Calculated properties

We ran r²SCAN on double perovskite cesium sodium bismuth chloride and found that its high-frequency relative permittivity is 2.91, its frequency of the lowest Γ-point optical mode is -18 cm-1 and its highest Γ-point phonon frequency including LO–TO splitting is 278 cm-1. We ran a calculation of effective masses (r2SCAN on HSE06's structure, without spin-orbit coupling) on KBeP (space group P4/nmm, #129) and found that its smallest principal effective mass of holes is 0.32 m₀, its effective hole mass m$_{h}$* along the direction of largest mass is 20.53 m₀, its energy separation to the next band at the valence band maximum is 0.00 eV, its minimum energy separation to the next conduction band for states near the CBM is 0.02 eV, its minimum splitting between the top two valence bands near the VBM is 0.00 eV and its average effective mass of the heavier carrier (r2SCAN) is 0.48 m₀. When RbLuHgSe$_{3}$ (space group Cmcm, #63) is calculated with r²SCAN, the high-frequency relative permittivity is 5.72. We ran GW (G₀W₀@r2SCAN) on ScSI (space group Pmmn) (start: r²SCAN) and found that its calculated energy gap is 3.46 eV. We ran HSE on Cs$_{2}$HgPdBr$_{6}$ (space group I4/mmm, #139) and found that its calculated smallest valence-to-conduction band separation at the same k-point is 1.93 eV. We ran r²SCAN on BaCdSbAs (space group Imm2, #44) and found that its total magnetic moment per atom is 0.00 μB/atom. When LaNi2Sb2 (space group I4/mmm) is calculated with r²SCAN, the E$_{f}$ is -0.69 eV atom⁻¹. We ran r²SCAN on SrPtGe (space group P-6m2) and found that its total magnetic moment per atom is 0.00 μB/atom. We ran r2SCANh on boron disulfide (space group Cm, #8) and found that its calculated smallest valence-to-conduction band separation at the same k-point is 3.26 eV and its ρ$_{calc}$ is 1.82 g cm⁻³. In the lab, BS2 (phase not stated) shows a density of 1.96 g/cm³. When MgAl$_{2}$As$_{2}$Se$_{4}$ (space group P-3m1, #164) is calculated with optB86b-vdW, the total magnetic moment per atom is 0.00 μB/atom. We ran r²SCAN on MgPdGa (space group Pnma, #62) and found that its E$_{f}$ is -0.59 eV atom⁻¹. When Sc2TcH2 (space group I4/mmm) is calculated with r²SCAN, the maximum local moment m$_{max}$ is 0.57 μB, the spontaneous magnetization is 0.00 T, the spin polarization ratio at the Fermi energy (absolute value) is 0.0 % and the energy of the lowest non-ferromagnetic order relative to the ferromagnetic state is -11.1 meV per magnetic atom. We ran r2SCAN+rVV10 on potassium dithiomolybdate (space group C2/c, #15) and found that its total magnetic moment per atom is 0.00 μB/atom. When Rb$_{2}$NaMg$_{3}$Bi$_{3}$ (space group P-6, #174) (temperature: 300) is calculated with Boltzmann equation in PET-MAD, on a structure that the potential relaxed and DFT didn't, the average phonon thermal conductivity at 300 K from Boltzmann transport with an ML potential is 0.93 W/mK, the lattice contribution to the thermal conductivity at 300 K, maximum over all directions (Boltzmann transport, machine-learnt potential) is 1.75 W/mK, the lowest directional lattice thermal conductivity at 300 K from the Boltzmann transport equation with a machine-learning interatomic potential is 0.53 W/mK, the lattice thermal conductivity anisotropy ratio κ$_{max}$/κ$_{min}$ at 300 K (BTE, machine-learned potential) is 3.33, the average isotopically pure lattice thermal conductivity at 300 K (BTE, machine-learning potential) is 0.94 W/mK and the average phonon broadening relative to mode frequency at 300 K from the BTE with a machine-learning force field is 2.2 %. We ran r2SCAN+rVV10 on NaSn (space group P4/mmm, #123) and found that its average volume per atom is 25.2 Å3/atom. As measured, NaSn (I41/acd) has a volume of 29.73 Å³/atom (diffraction). We ran G0W0 with spin-orbit coupling on TlCl3 (space group I4/mmm) and found that its calculated energy gap is 4.28 eV. When Li$_{4}$NiZnSi$_{2}$ (space group P-4m2, #115) is calculated with GGA-PBE, the total magnetic moment per atom is 0.00 μB/atom. We ran r²SCAN on KFeSe$_{2}$ (space group I-4m2, #119) and found that its total magnetic moment per atom is 0.00 μB/atom. We ran r²SCAN on calcium silicon nitride (space group I-42d, #122) and found that its conduction-band density of states effective mass is 6.09 m₀, its lightest principal electron mass is 1.57 m₀, its maximum directional electron effective mass is 1.77 m₀, its CB to CB+1 separation ΔE at the CBM k-point is 0.87 eV, its m*$_{DOS}$,h is 3.53 m₀ and its smallest principal effective mass of holes is 1.24 m₀. When Sb$_{2}$PoTe$_{2}$ (space group P-3m1, #164) is calculated with HSE, the calculated energy gap is 0.29 eV. We ran HSE on CaGa$_{2}$N$_{2}$ (space group R-3m, #166) and found that its calculated smallest valence-to-conduction band separation at the same k-point is 2.35 eV, its ρ$_{calc}$ is 5.22 g cm⁻³ and its energy above the lowest-energy combination of other phases is 16 meV/atom. We ran r²SCAN on Na$_{2}$CaB$_{2}$O$_{5}$ (space group C2, #5) and found that its high-frequency relative permittivity is 2.52, its frequency of the lowest Γ-point optical mode is 97 cm-1 and its highest Γ-point phonon frequency including LO–TO splitting is 1463 cm-1. We ran r²SCAN on EuBN (space group Cmcm, #63) and found that its C$_{V}$ per unit volume at 298 K (r²SCAN, harmonic) is 2.35 MJ/(m³·K). When Cs$_{2}$GeBrCl$_{3}$ (space group Aem2, #39) is calculated with r2SCAN+rVV10, the frequency of the lowest Γ-point optical mode is 28 cm-1 and the highest Γ-point phonon frequency including LO–TO splitting is 261 cm-1. When KSnSb (space group R-3m, #166) is calculated with r2SCAN+rVV10, the E$_{f}$ is -0.43 eV atom⁻¹. We ran PBEsol, of the electrons alone, at long wavelengths on lithium tetrafluoroaluminate (space group P2$_{1}$/c, #14) and found that its optical refractive index is 1.432 and its birefringence is 0.012. When Li$_{2}$CdF$_{4}$ (space group C2/m, #12) is calculated with r2SCAN, of the electrons alone, at long wavelengths, the optical refractive index is 1.423 and the birefringence is 0.068. We ran r2SCAN+rVV10 on Sn$_{2}$(BO$_{3}$)Cl (space group P321, #150) and found that its ρ$_{calc}$ is 4.45 g cm⁻³, its energy above the lowest-energy combination of other phases is 24 meV/atom and its crystal binding energy relative to isolated atoms is 5.10 eV atom⁻¹. When K$_{2}$Cd$_{3}$GeP$_{4}$ (space group Cm, #8) is calculated with r2SCAN+rVV10, the E$_{f}$ is -0.32 eV atom⁻¹. We ran r²SCAN on Rb2KLuF6 (space group P21/c) and found that its high-frequency relative permittivity is 2.03. When La$_{3}$RuI$_{3}$ (space group P2$_{1}$/m, #11) is calculated with HSE06+D3, the average volume per atom is 34.2 Å3/atom. When it is measured, the volume is 36.19 Å³/atom (293 K, diffraction). When LaYPt$_{2}$Si$_{2}$ (space group P-6m2, #187) is calculated with r²SCAN, the ρ$_{calc}$ is 8.91 g cm⁻³, the energy above the lowest-energy combination of other phases is 33 meV/atom, the crystal binding energy relative to isolated atoms is 6.03 eV atom⁻¹ and the density of states at the Fermi level is 0.72 per eV per atom.